compound  symmetry  system  functional  remark  result  observed
WMoO6  Amm2  at 1.5 GPa  PBEsol  -  electron effective mass m* 0.44 m_e  -
MoIr₆Si₆  P6/mmm  -  r²SCAN  doubtful  formation enthalpy -0.3 eV/atom  -
CrTiC₂  P4/mmm  -  PBEsol  doubtful; without LO-TO splitting  top zone-centre optical mode 731 cm^-1  -
CdK₂F₂Br₂  P4/mmm  -  r²SCAN+D3(BJ)  -  calculated band gap E_g 3.6 eV  -
Ge₂Sc₂Te₅  Cm  -  SevenNet-0 (machine-learned potential)  -  formation enthalpy -0.7 eV/atom  -
Sn₂ZrHfSe₈  -  2D sheet  LDA  -  E_vac − E_F 6.0 eV  -
KLiBi2O6  R32  -  PBE  -  volume 15 Å³/atom  -
Mg2HfGeO6  R3  -  SevenNet-0 (machine-learned potential)  -  Hill shear modulus 72.61 GPa; Young's modulus (Voigt–Reuss–Hill average) 187.0 GPa; single-crystal elastic constant C11 280.9 GPa; single-crystal elastic constant C12 124.6 GPa; single-crystal elastic constant C13 79.08 GPa; single-crystal elastic constant C33 215.6 GPa  -
VTiZrSi₃  Amm2  -  PBE  doubtful: it includes the strain energy of another functional's geometry  formation enthalpy -0.6 eV/atom  -
C15 Mo₂Zr  -  +1.6% uniaxial strain along [110]  PBEsol  -  volume 18 Å³/atom  unstrained Mo2Zr (Fd-3m): volume = 18.20 Å³/atom (diffraction)
Cd₄Se₂STe  Pmm2  +3% uniaxial strain along [100]  PET-OMAD-S (machine-learned potential)  -  volume 29 Å³/atom  -
Cs₂FI  R3̄m  at 1.5 GPa  MACE-MPA-0 (machine-learned potential)  -  volume 38 Å³/atom  -
Pb₆S₅Se  P2/m  -  r²SCAN  doubtful  hole effective mass (harmonic mean over directions) 0.143 m_e  -
MgSiAs₂  R3̄m  +1% biaxial strain in the (0001) plane  PBEsol  -  DOS within ~0.2 eV of E_F 0.433 states/eV per atom; average Fermi velocity 6.233 10⁵ m/s; ΔE vs. the undeformed cell 1.916 meV/atom; average in-plane stress (σ_xx + σ_yy)/2 (tensile > 0) 1.560 GPa  -
8H-SiC  -  started as P63mc  PET-MAD-S 1.6 (machine-learned potential)  -  bulk modulus B 205 GPa  SiC (phase not stated): bulk modulus = 227 GPa
Mg5S4Se  R3m  -  PBEsol  -  calculated band gap E_g 2.6 eV  -
MoWS₂Se₂  P6̄m2  -1.5% biaxial strain in the (0001) plane  PBE+D3(BJ)  -  calculated smallest valence-to-conduction band gap at the same k-point 0.875 eV  MoWS2Se2 (alloy, P63/mmc): optical gap = 1.74 eV (nanostructure, UV-Vis absorbance)
SnPb4SSe4  I4mm  -1% uniaxial strain along [100]  rev-vdW-DF2  -  ΔE vs. the undeformed cell 0.425 meV/atom; σ_uniaxial (tensile > 0) -0.465 GPa  -
InAlPAs  R3m  +1% biaxial strain in the (0001) plane  HSE06@PBE  -  calculated band gap E_g 1.5 eV  -
Ba₄KSb₃O  I4/mcm  -1% uniaxial strain along [001]  MACE-MPA-0 (machine-learned potential)  -  volume 36 Å³/atom  -
Zn₄KSbO₃  P6̄m2  -  MACE-MPA-0 (machine-learned potential)  -  Hill shear modulus 25.36 GPa; Young's modulus (Voigt–Reuss–Hill average) 65.37 GPa; single-crystal elastic constant C11 113.5 GPa; single-crystal elastic constant C12 58.37 GPa; single-crystal elastic constant C13 23.57 GPa; single-crystal elastic constant C33 62.63 GPa  -
Ga₄TeSe₂S  P3m1  -  PBE+D3(BJ)  -  calculated band gap E_g 0.6 eV  -
TaY₃O₇  C222₁  -  MACE-MPA-0 (machine-learned potential)  -  volume 14 Å³/atom  volume = 13.17 Å³/atom (diffraction)
VPbO4  Cmmm  on the lattice of VSnO4  LAK  -  max. atomic spin moment m_s 0.980 μ_B  -